Simulation summary

| Formula | Symmetry | Functional | Remark | Calculated bandgap energy [eV] | expt. |
|---|---|---|---|---|---|
| PbSn(BO3)2 | R-3, no. 148 | HSE06 hybrid DFT | - | 4.9 | - |
| NbVO5 | Pnma, no. 62 | r²SCAN+rVV10 | - | 2.3 | - |
| lithium nitrate | R-3c, no. 167 | HSE06 hybrid DFT | - | 5.1 | - |
| PbErBiO4 | P4_2/m, no. 84 | r2SCAN meta-GGA | 4f levels left out | 2.9 | - |
| cadmium pyrophosphate | C2/m, no. 12 | evGW0 | - | 6.3 | - |
| In3TaS4 | I-43m, no. 217 | r²SCAN+rVV10 | - | 2.2 | - |
| NaSb(BO3)2 | R-3, no. 148 | HSE06 hybrid DFT | - | 5.6 | - |
| indium tellurate | P4_2/mnm, no. 136 | HSE06+D3 | - | 2.8 | - |
| NaTl2ScF6 | Fm-3m, no. 225 | DD-r²SCANH with spin-orbit coupling | - | 7.1 | - |
| In2Ti2O7 | Fd-3m, no. 227 | r2SCAN meta-GGA | - | 1.1 | - |
| AgCdSb2O7 | R3m, no. 160 | r2SCAN meta-GGA | - | 0.4 | - |
| lithium hydroxide | P4/nmm, no. 129 | r²SCAN+rVV10 | - | 4.9 | - |
| RbCdAlF6 | F-43m | HSE06 hybrid DFT | - | 7.5 | - |
| LaNi2Sn2 | P4/nmm, no. 129 | r²SCAN+rVV10 | - | 0.0 | - |
| stishovite (silica) | P4_2/mnm, no. 136 | DD-r²SCANH | - | 9.7 | optical gap 8.75 eV (single crystal, 290 K, optical absorption threshold) |
| LaYSe2S | P21/m | HSE06 hybrid DFT | - | 2.1 | - |